Compound & Space group & System & Method & Remark & Result & lab value \\
\hline
ordered PbS$_{0.2}$Te$_{0.8}$ & No. 139 & - & DFT-PBE & - & mean atomic volume 33.9 Å3/atom & - \\
ScGaAl2N4 & P-42m & at 15 GPa & DFT-PBEsol & - & lowest zone-center optical phonon frequency (negative if imaginary) 204.0 cm-1; average electronic part of the relative permittivity 5.592 & - \\
HfSe2 & - & sheet, +1.6% uniaxial strain in its plane, at right angles to a shortest lattice vector & DFT-PBE & - & strain energy per atom 2.271 meV/atom; uniaxial stress (tension positive) 1.097 N/m & - \\
ordered SnS$_{1.25}$Se$_{0.75}$ & No. 160 & uniaxial [1$\bar{1}$00] strain of -1.5% & DFT (LDA) & doubtful: the gap is so narrow that the bands may be inverted & harmonic mean of the directional hole effective masses 0.652 m_0 & - \\
BaSrZr$_2$O$_6$ & No. 38 & - & rigid-ion Morse (force field) & doubtful; without LO-TO splitting & highest phonon wavenumber at q = 0 (without LO–TO splitting) 871 cm-1 & - \\
MgPbCl$_2$Br$_2$ & No. 8 & - & DFT (LDA) & doubtful: it includes the strain energy of another functional's geometry & formation energy per atom -1.55 eV/atom & - \\
ReRu & No. 156 & ε$_{biax}$ = +3% in the (0001) plane, all other strains zero & PET-OMat-S (machine-learned potential) & - & strain energy per atom 56.73 meV/atom; average in-plane stress (tensile positive) 19.40 GPa & - \\
PtAu & No. 187 & - & DFT-PBE & - & compression modulus 175 GPa & - \\
TaTiN$_2$ & No. 123 & +2.4% biaxial strain parallel to (001) & DFT (r2SCAN) & doubtful & strain energy per atom 26.08 meV/atom & - \\
SrCaRu$_2$O$_6$ & No. 123 & under 8 GPa pressure & DFT-PBEsol & - & volumetric strain -3.725 % & - \\
ordered Ge$_{0.25}$Si$_{0.75}$ & No. 156 & under 4 GPa pressure & hybrid DFT (HSE06) & - & calculated direct band gap 1.539 eV & - \\
Pb$_6$Se$_3$TeS$_2$ & No. 3 & - & DFT (r2SCAN) & - & mean atomic volume 29.7 Å3/atom & - \\
BiCu & No. 194 & - & DFT-PBEsol & - & N(E) within ~0.2 eV of E$_F$ 0.395 states/eV per atom; mean Fermi velocity ⟨v$_F$⟩ 8.930 10⁵ m/s & - \\
Li$_2$HfWO$_6$ & No. 146 & - & DFT-PBE & - & formation energy per atom -2.62 eV/atom & - \\
3R-MoSSe & R3m & - & HSE06@PBE & - & calculated E$_{gap}$ 1.12 eV & MoSSe (P3m1): optical gap = 1.78 eV (film, 1 layer, 0 K, photoluminescence of the neutral exciton) \\
CrAsS$_4$ & - & nanosheet, biaxial strain ε$_∥$ = +1.5% & DFT (r2SCAN) & not the ground state & maximum local spin moment 2.997 μB; strain energy per atom 3.336 meV/atom; average in-plane stress (tensile positive) 1.069 N/m & - \\
Sc$_2$MnNi$_{20}$C$_6$ & No. 225 & - & DFT-PBE & - & total magnetic moment per atom 0.16 μB/atom & - \\
Ge$_5$Si & No. 44 & ε$_{biax}$ = +1% in the (001) plane, all other strains zero & GFN1-xTB (tight binding) & doubtful: the gap is so narrow that the bands may be inverted & electron band mass 0.32 m_0 & - \\
InSc$_5$GaN$_7$ & No. 8 & - & mBJ & - & harmonic mean of the directional hole effective masses 0.897 m_0 & - \\
CaTiO$_3$ (calcium titanium oxide) & No. 99 & - & DFT-PBEsol & doubtful: it relaxed to a cell whose proportions differ from the given one's by over 8% & mean atomic volume 11.7 Å3/atom & CaTiO3 (Pnma): volume = 11.18 Å³/atom (298 K, diffraction) \\
WMoN2Br2 & P-6m2 & - & vdW-DF-cx & - & N(E) within ~0.2 eV of E$_F$ 0.861 states/eV per atom & - \\
ZrTiSiGe & No. 47 & - & PET-OMat-S (machine-learned potential) & without LO-TO splitting & highest phonon wavenumber at q = 0 (without LO–TO splitting) 361 cm-1 & - \\
CuScHfTiO$_6$ & No. 146 & - & SevenNet-l3i5 (machine-learned potential) & - & compression modulus 139 GPa & - \\
In3Ga3P5As & P3m1 & - & PET-MAD-S 1.6 (machine-learned potential) & - & single-crystal elastic constant C44 31.68 GPa & - \\
PdAuAgIn & F-43m & - & DFT (LDA) & without LO-TO splitting & highest phonon wavenumber at q = 0 (without LO–TO splitting) 163 cm-1 & - \\
Zn7S2Se5 & R3m & - & DFT (LDA) & - & mean atomic volume 20.9 Å3/atom & - \\
BiGaPAs & Pmm2 & - & PET-MAD-S 1.6 (machine-learned potential) & - & formation energy per atom 0.06 eV/atom & - \\
LiBiTi$_2$O$_6$ & No. 146 & - & DFT-PBEsol & - & unit-cell parameter a 5.364 angstrom; lattice parameter c 13.60 angstrom; theoretical density 5.993 g/cm³; mean nearest-neighbor separation 1.940 angstrom & - \\
ordered Ga$_{0.5}$Al$_{0.5}$As & No. 8 & +1.6% biaxial strain parallel to (100) & DFT-PBEsol & - & mean atomic volume 23.6 Å3/atom & - \\
ordered Ge$_{0.125}$Si$_{0.875}$ & No. 160 & uniaxial [0001] strain of -3% & Tersoff (force field) & - & strain energy per atom 9.692 meV/atom; applied uniaxial stress (σ > 0 for tension) -5.063 GPa & - \\
LaCuOSe (lanthanum copper oxyselenide) & No. 129 & -1% biaxial strain parallel to (110) & DFT-PBE & - & mean atomic volume 18.2 Å3/atom & unstrained LaCuOSe (P4/nmm): volume = 18.19 Å³/atom (diffraction) \\
WSSe & No. 164 & - & PBE+D3(BJ) & - & formation energy per atom -0.75 eV/atom & - \\